First-principles data

TiNbCN (P-6m2, #187) | DFT (PBEsol) | elastic constant C33 629.0 GPa | elastic constant C44 137.7 GPa | Poisson's ratio (Hill average) 0.341 [expt.: TiNbCN (alloy, Fm-3m): Poisson's ratio = 0.22 (sound velocity)]
ordered Ta0.5Nb0.5 (Pm-3m, #221) | DFT (PBE) | density 12.48 g/cm³ | mean distance to the nearest neighbour 2.871 Å | mean distance from Ta to its 8 nearest neighbours 2.871 Å | mean distance from Nb to its 8 nearest neighbours 2.871 Å